Simulation summary

PBE+D3 predicts that GaIn$_3$P$_4$ (P-4m2) has a V/N of 24.5 Å³/atom.

PBE+D3(BJ) gives As$_3$Ga$_4$P (P-43m) a V/N of 22.4 Å³/atom.

r2SCAN meta-GGA gives hafnium mononitride (P6$_3$/mmc) a V/N of 11.5 Å³/atom. In experiments on HfN (Fm-3m), the volume is 11.53 Å³/atom (diffraction).

GGA-PBE predicts that Al$_2$N$_7$Sc$_4$Y (R3m) (at a pressure of 8 GPa) has a V/N of 10.7 Å³/atom.

TPSS gives AsInIr (F-43m) a V/N of 20.0 Å³/atom.

PET-OMAD-S (machine-learned potential) gives Ca$_2$NbSe$_6$Ti (P-3m1) a V/N of 23.6 Å³/atom.

MACE-MPA-0 (machine-learned potential) gives KLaZr2O6 (Pmm2) (at 2 GPa) a V/N of 14.5 Å³/atom.

PET-OMat-S (machine-learned potential) gives Mg$_2$Ni$_3$P (R-3m) a V/N of 12.9 Å³/atom.

PBE+D3(BJ) predicts that As$_2$F$_2$NbSb (P-6m2) has a V/N of 17.6 Å³/atom.

CHGNet 0.3.0 (machine-learned potential) gives L12 FeNi$_3$ (+1% (001) biaxial strain) a V/N of 11.0 Å³/atom. Experimentally, unstrained FeNi3 (Pm-3m) has a volume of 11.14 Å³/atom (diffraction).

PET-OMat-S (machine-learned potential) predicts that CGe$_2$Si$_2$Sn (I-4m2) has a V/N of 19.4 Å³/atom.

PBE+D3(BJ) predicts that ZnSe (P4/nmm) (+1.5% biaxial strain in the (001) plane) has a V/N of 21.6 Å³/atom. Experiment gives unstrained ZnSe (F-43m) a volume of 22.55 Å³/atom (diffraction).

PBE+U gives CuMnMo$_2$O$_8$ (P-1) a V/N of 13.5 Å³/atom.

GGA-PBEsol gives AlCo$_2$Ga (Fm-3m) a V/N of 11.3 Å³/atom.

WC gives Al$_3$As$_2$P (P3m1) (+0.5% (0001) biaxial strain) a V/N of 22.3 Å³/atom.

r2SCAN meta-GGA predicts that GeHfO$_8$Zr$_2$ (Cm) has a V/N of 13.3 Å³/atom.